compound & symmetry & system & measured & theory & remark & result \\
\hline
CeZrC2 & R-3m & - & - & DFT-r2SCAN & - & calculated band gap 0.0 eV \\
KNaSr2Ti2Ta2N8 & P4/nmm & - & - & DFT-HSE06 & - & calculated band gap 1.3 eV \\
CoHf2Te2 & C2/m & - & - & r2SCAN+rVV10 & - & theoretical density 9.06 g/cm^3; E_hull (compound itself excluded from the hull) 406 meV atom⁻¹; cohesion energy 5.02 eV/atom; density of states at the Fermi level 0.30 per eV per atom \\
Y2CI2 & P-3c1 & - & - & rev-vdW-DF2 & - & theoretical density 5.38 g/cm^3; E_hull (compound itself excluded from the hull) 7 meV atom⁻¹ \\
PuS2 & P-3m1 & - & - & r2SCAN+rVV10 & - & heat of formation -1.7 eV/atom \\
LiCuI2 & I-42d & - & - & HSE06+D3 & - & calculated minimum vertical gap between the valence and conduction bands 3.90 eV; calculated fundamental gap including spin–orbit effects 3.68 eV; theoretical density 4.80 g/cm^3; E_hull (compound itself excluded from the hull) 28 meV atom⁻¹ \\
Mg21O20 & Pmmm & - & - & DFT-r2SCAN & - & volume per atom 11 Å^3/atom \\
Pb2Zr11N10 & P-3m1 & - & - & DFT-r2SCAN & - & heat of formation -1.7 eV/atom \\
Ca3SbBO3 & P63/mmc & - & - & r2SCANh & - & net magnetization 0.0 Bohr magnetons per atom \\
Na2In2SiSe6 & Cc & - & - & the study of doping limits (r2SCAN+rVV10, against HSE06's band edges) & - & n-type doping limit below the conduction band minimum 0.47 eV \\
Ca3SiO & Pnma & - & volume = 20.98 Å³/atom (diffraction) & DFT-HSE06 & - & volume per atom 21 Å^3/atom \\
MgCl2 & I-42d & - & MgCl2 (P-3m1): volume = 22.68 Å³/atom (diffraction) & r2SCAN+rVV10 & - & volume per atom 27 Å^3/atom \\
Mg3Pd13Si2 & P4/mmm & - & - & DFT-r2SCAN & - & shear modulus G 50 GPa; modulus of elasticity 135 GPa \\
Li8Ba3Ca3Si4N12 & P2 & - & - & PBEsol ΔSCF, scaled to measurement & - & estimated energy of the first Ce³⁺ 4f–5d absorption band 2.22 eV \\
MgFeIr2 & Fm-3m & - & - & DFT-r2SCAN & - & shear modulus G 109 GPa; modulus of elasticity 278 GPa \\
Co14Al & P42/mnm & - & - & DFT-r2SCAN & - & net magnetization 1.7 Bohr magnetons per atom \\
Ti2NiPt & P21/m & NSP calculation & - & DFT-r2SCAN & - & volume per atom 14 Å^3/atom \\
Na2HgGeO4 & C2/c & - & - & DFT-r2SCAN & - & shear modulus G 20 GPa; modulus of elasticity 54 GPa \\
(H3O)LiSO4 & Pna21 & - & - & DFT-r2SCAN & - & volume per atom 10 Å^3/atom \\
Sc3Ge6SbTe12 & P-1 & - & - & DFT-r2SCAN & - & heat of formation -0.5 eV/atom \\
ordered RhGa0.5Al0.5 & P4/mmm & - & - & DFT-r2SCAN & - & volume per atom 13 Å^3/atom \\
La2AlRhO6(01-15) surface & R-3 & - & - & DFT-r2SCAN & may be polar & specific surface energy 1.7 J m-2 \\
GaSnF7 & P21 & - & - & r2SCAN+rVV10 & - & shear modulus G 48 GPa; modulus of elasticity 102 GPa \\
CsHf2V3O12 & P213 & - & - & DFT-r2SCAN & - & volume per atom 17 Å^3/atom \\